Calculated properties

At the DFT (r2SCAN) level, CuGe$_2$LaPt (I$\bar{4}$m2) shows a volume-normalized absorption cross section of a small nanosphere in water (400–700 nm) of 18 μm²/μm³ and a volume-normalized absorption cross section of a small nanosphere in water (700–1350 nm) of 8.1 μm²/μm³.

At the DFT (r2SCAN) level, Mg5Ga3 (I4/mcm) shows a bare intraband plasma frequency ħω_p of 5.34 eV, an energy of the lowest-lying plasmon of 12.70 eV, a −ε′/ε″ (633 nm) of 1.3, an α$_s$ (opaque sample) of 21 %, a VLT (10 nm film) of 18 % and an energy width ΔE of the hyperbolic window of 0.00 eV.

According to DFT (r2SCAN), Rb2K2F5 (Cmce) has a total magnetic moment per atom of 0.11 μB per atom.

At the hybrid DFT (HSE06) level, Ni$_4$O$_8$Sr (R$\bar{3}$m) shows a size of the largest magnetic moment inside any nickel atomic sphere of 1.70 μB.

According to r2SCAN+rVV10 shifted to the HSE06 gap, LaNa$_3$S$_3$ (R$\bar{3}$) has a n$_∞$ of 2.03, an optical permittivity ε$_{opt}$ of 4.11, an index of refraction n for 589 nm light of 2.12, a zero-frequency electronic birefringence Δn(0) of 0.023, a birefringence value (Δn) at λ = 589 nm of 0.027 and a reciprocal dispersive power of 16.

According to r2SCAN+U+rVV10, AuI$_8$Mn$_2$ (C2/m) has a nearest-neighbour Au–I distance of 2.66 Å and a nearest-neighbour Mn–I distance of 2.74 Å.

At the DFT (r2SCAN) level, the Mössbauer hyperfine parameters of 119Sn in Pd$_4$Sc$_3$Sn (P4/mmm) shows an isomer shift at Sn nuclei (CaSnO$_3$ or SnO$_2$ standard) of 1.54 mm/s, an electric quadrupole splitting at the tin nucleus of -0.32 mm/s, a main component V$_{zz}$ of the EFG tensor at Sn of 3.82 ×10²¹ V/m² and an asymmetry parameter of the electric field gradient at Sn of 0.00.

According to DFT (r2SCAN), K$_2$O$_{12}$RuTe$_3$ (R$\bar{3}$m) has a mean combined spin moment of each Ru atom and the polarization it induces of 2 μB.

At the r2SCAN+rVV10 level, C$_{40}$H$_{26}$K$_2$O$_8$ (C2/c) shows an average Bader charge of K of 0.90 e, an average Bader charge of H of 0.11 e, an average Bader charge of C of 0.14 e and an average Bader charge of O of -1.27 e.

According to DFT (r2SCAN), Al$_8$DyMn$_4$ (I4/mmm) has a modulus of elasticity in shear of 83.4 GPa, an E-modulus of 194 GPa, a lateral contraction ratio ν of 0.16, a mass per unit volume of 4.95 g cm⁻³, a hydrostatic bulk modulus of 96.4 GPa and a Ranganathan–Ostoja-Starzewski anisotropy index of 0.10.

According to r2SCAN+U, CaO$_6$W$_2$ (C2/m) (remark: One compound that might be among its lowest competing phases, W8O21 (from the Materials Project, space group Pbam, with 116 atoms in its primitive cell), went uncalculated, so the energy above the hull may be too low) has a formation energy relative to the convex hull of 84 meV atom⁻¹.

At the r2SCAN+rVV10 shifted to the HSE06 gap level, Rb2AgAlSb2 (Ibam) shows a n$_∞$ of 3.00, an optical permittivity ε$_{opt}$ of 9.00, an index of refraction n for 589 nm light of 3.66, a zero-frequency electronic birefringence Δn(0) of 0.386, a birefringence value (Δn) at λ = 589 nm of 0.597 and an energy at which direct absorption first reaches 1 per micrometre of 1.62 eV.

At the r2SCAN+rVV10 level, C$_{17}$H$_{15}$N$_2$O$_3$P (P$\bar{1}$) shows an average Bader charge of C of 0.03 e, an average Bader charge of H of 0.14 e, an average Bader charge of P of 3.39 e, an average Bader charge of O of -1.30 e and an average Bader charge of N of -1.02 e.

At the DFT (r2SCAN) level, Rh$_9$Ta$_2$Zn (P4/mmm) shows a plasma frequency of 4.91 eV, a Fermi-surface rms average of v$_F$ of 4.57 ×10⁵ m/s, a product of resistivity and mean free path of 9.95 ×10⁻¹⁶ Ω m², a minimum unscreened plasma frequency of 3.93 eV, a maximum plasma frequency of 5.33 eV and a product of bulk resistivity and mean free path (ρ$_{0λ}$) along the optimal axis of 8.42 ×10⁻¹⁶ Ω m².

According to r2SCAN+U shifted to the HSE06 gap, K2MnSnF6 (R-3) has a n$_∞$ of 1.62, an optical permittivity ε$_{opt}$ of 2.62, an index of refraction n for 589 nm light of 1.65, a zero-frequency electronic birefringence Δn(0) of 0.004, a birefringence value (Δn) at λ = 589 nm of 0.011 and a reciprocal dispersive power of 24.

At the DFT (r2SCAN) level, GaLi$_3$Zn (P2$_1$/m) shows an imaginary part of the dielectric constant due to interband transitions at 3 eV of 12 and an imaginary part of the dielectric constant due to interband transitions at 5 eV of 4.4.